C2H5NO (R3c): theory against experiment

Volume
- measured: 9.65 Å³/atom (diffraction)
- calculated, r²SCAN+rVV10: 8.66 Å³/atom